DFT results

NiB (space group Cmcm), Sn substituting for Ni, 1 in 12 by DFT-LDA => electronic DOS in a window of about ±0.4 eV centered on the Fermi energy 0.438 states/eV per atom
Ti4AgCu3Al4 (space group Amm2), neutral Al-on-Ti antisite (next to 1 Ag, 5 Al, 6 Cu and 4 Ti), 36-atom cell by r2SCAN meta-GGA (remark: doubtful) => net spin magnetization integrated over the cell 13.65 μB
MgCu2SiSe3Te (space group Cm) by optPBE-vdW => average electron effective mass 0.12 m₀
InGa4NAs4(11-20) (space group R3m), thickness t = 3.9 Å by DFT-LDA => IP 5.45 eV
Ge2Si (space group Cm), Va_Ge^× (site 1 of 8), 72-atom supercell, Ge-rich conditions by r2SCAN meta-GGA (remark: doubtful: a label or description may not fit the structure that was computed) => formation energy 3.08 eV
ordered Hf0.75Ti0.25P, thin film exposing the (11-20) face, ~7 Å thick, outermost P replaced by As by r2SCAN meta-GGA => electronic DOS in a window of about ±0.2 eV centered on the Fermi energy 0.602 states/eV per atom
stannite-type copper cobalt germanium sulfide, B_Ge, 1 out of 4 by r2SCAN meta-GGA (remark: not the ground state) => substitution energy E_sub 0.34 eV
Ag4Cu5 (space group C2/m) by WC (remark: doubtful: it includes the strain energy of another functional's geometry) => E_form 0.07 eV/atom
Rh3Ge2 (space group P-3m1), neutral Ge vacancy, 30-atom cell, Ge-rich by MACE-MPA-0 (machine-learned potential) => formation energy 2.56 eV
La2AgCu(1 1 0) (space group P4/mmm), thickness t = 13.1 Å by HISS => computed bandgap energy 0.00 eV
WAlO4 (space group C2/m), B substituting for Al, 1 in 8 by DD-RSH-CAM (remark: doubtful: the cells may differ in a second way, such as a distortion that only some of them made, so their differences needn't come from the stated change) => computed widest gap in the density of states around E_F 2.721 eV, computed occupied-unoccupied gap 2.721 eV
ScAgZnAl (space group F-43m) by DFT (PBEsol) => electronic DOS in a window of about ±0.2 eV centered on the Fermi energy 0.302 states/eV per atom, mean Fermi speed 7.931 10⁵ m/s, G_H 37.67 GPa, Young's modulus (Voigt–Reuss–Hill average) 100.5 GPa, elastic stiffness constant C11 124.1 GPa, elastic stiffness constant C12 88.87 GPa
UPtAl (space group P-62m), Va_Pt^× (next to 3 Al and 6 U), 27-atom supercell, elemental reference states by r2SCAN meta-GGA (remark: doubtful: it includes the strain energy of another functional's geometry) => formation energy 5.09 eV
GaAlNAs (space group P2221), (110) surface, 10.7 Å film by r2SCAN meta-GGA => IP 4.95 eV
Y4InSnC2 (space group P-6m2) by DFT (PBEsol) => electronic DOS in a window of about ±0.4 eV centered on the Fermi energy 0.580 states/eV per atom
Po (space group Pm-3m), (311) surface, 5.0 Å film by r2SCAN meta-GGA => electronic DOS in a window of about ±0.2 eV centered on the Fermi energy 0.651 states/eV per atom
SrVNiAs2 (space group I-4m2), H_i^×, 25 atoms per supercell by PBEsol+DMFT => largest screened d-shell local moment in the paramagnetic phase 1.104 μB, maximum short-time (τ = 0) d-shell moment 2.159 μB
ScHfRhCo (space group F-43m) by HISS => electronic DOS in a window of about ±0.4 eV centered on the Fermi energy 0.279 states/eV per atom, spin polarization ratio near the Fermi energy 66.67 %, highest spin moment of any atom 1.727 μB
A15 Nb3Pt (space group Pm-3n), Ta_Pt, 1 out of 8 by HSE06 hybrid DFT => electronic DOS in a window of about ±0.4 eV centered on the Fermi energy 0.736 states/eV per atom
Zr2Fe8Si3Ge (space group Amm2) by DFT (PBEsol) => bulk modulus 213 GPa
wolframite-type magnesium molybdate(1 1 0) (space group P2/c), thickness t = 7.2 Å by HSE06 hybrid DFT => computed bandgap energy 4.52 eV [measured: bulk MgMoO4 (C2/m): band gap 4.97 eV (single crystal, optical absorption edge)]
Pb2CdO2Cl2 (space group C2/m) by r2SCAN+rVV10 => average electron effective mass 0.49 m₀
Zn6S5Te (space group C2) by DFT-LDA => hole eff. mass (directional harmonic avg.) 0.306 m₀
pseudo-scheelite CsO4I(0 0 1), thickness t = 21.6 Å by HSE06 hybrid DFT => surface energy per unit area 0.08 J/m^2
Pt2ZnSi2 (space group C2/m) by N12 => electronic DOS in a window of about ±0.2 eV centered on the Fermi energy 0.298 states/eV per atom
Cs3NaTe4 (space group Immm), (010) surface, 6.5 Å film by DFT (PBEsol) => electron affinity (EA) 1.91 eV
Nb3As2P (space group Imm2) by GAM => computed bandgap energy 0.00 eV
HfP2O6ClF (space group P3m1) by GW (G0W0 from HSE06) => computed bandgap energy 8.65 eV
Ni2Cu2Al3(11-20) (space group R3m), thickness t = 4.0 Å by HSE06 hybrid DFT => computed bandgap energy 0.00 eV
Ta4NbIr5 (space group P4/mmm), Ti substituting for Ta (site 2 of 2), 1 in 16 by SG4 (remark: doubtful: it includes the strain energy of another functional's geometry) => substitution energy E_sub -0.34 eV
Pd3Au2Al (space group Cmmm), (010) surface, 18.6 Å film by DFT (PBEsol) => computed bandgap energy 0.00 eV
Co2NiAgAl4(1 0 0) (space group Cmmm), thickness t = 9.1 Å by r2SCAN meta-GGA => electronic DOS in a window of about ±0.2 eV centered on the Fermi energy 0.454 states/eV per atom